First-principles data

| Formula | Space group | Functional | Result | observed |
|---|---|---|---|---|
| V$_{2}$MoCl$_{6}$ | C2/c | r2SCAN+U+rVV10 | largest atom-resolved magnetic moment 2.81 μB; magnetic polarization J 0.00 T; magnetic energy difference ΔE = E$_{other}$ − E$_{FM}$ (lowest-energy other order) -60 meV per magnetic atom | - |
| LiCu$_{2}$O$_{2}$ | C2/m | r²SCAN | largest atom-resolved magnetic moment 0.61 μB; magnetic polarization J 0.00 T; magnetic energy difference ΔE = E$_{other}$ − E$_{FM}$ (lowest-energy other order) -13 meV per magnetic atom | LiCu2O2 (orthorhombic, Pnma): ordered moment 0.85 μB (for Cu, NMR and neutron diffraction) |
| CeNiGe$_{3}$ | Cmmm | r²SCAN | largest atom-resolved magnetic moment 0.88 μB; magnetic polarization J 0.00 T; Fermi-level spin polarization magnitude 0.0 %; magnetic energy difference ΔE = E$_{other}$ − E$_{FM}$ (lowest-energy other order) -6 meV per magnetic atom | - |
| Li$_{8}$Mn$_{2}$ON$_{4}$ | I4/m | r2SCAN+rVV10 | largest atom-resolved magnetic moment 1.83 μB; magnetic polarization J 0.00 T; magnetic energy difference ΔE = E$_{other}$ − E$_{FM}$ (lowest-energy other order) -58 meV per magnetic atom | - |
| Y$_{4}$Ag$_{4}$O$_{9}$ | R3m | r²SCAN | largest atom-resolved magnetic moment 0.73 μB; magnetic polarization J 0.09 T; magnetic energy difference ΔE = E$_{other}$ − E$_{FM}$ (lowest-energy other order) 21 meV per magnetic atom | - |
| CoNiGa$_{2}$ | P4/mmm | r²SCAN | largest atom-resolved magnetic moment 0.89 μB; magnetic polarization J 0.00 T; Fermi-level spin polarization magnitude 0.0 %; magnetic energy difference ΔE = E$_{other}$ − E$_{FM}$ (lowest-energy other order) -4 meV per magnetic atom | - |
| K$_{2}$CoFeO$_{4}$ | Pc | r2SCAN+U | largest atom-resolved magnetic moment 3.65 μB; magnetic polarization J 0.09 T; magnetic energy difference ΔE = E$_{other}$ − E$_{FM}$ (lowest-energy other order) -304 meV per magnetic atom | - |
| Na$_{2}$NiF$_{5}$ | C2/c | r2SCAN+U | largest atom-resolved magnetic moment 0.91 μB; magnetic polarization J 0.00 T; magnetic energy difference ΔE = E$_{other}$ − E$_{FM}$ (lowest-energy other order) -25 meV per magnetic atom | - |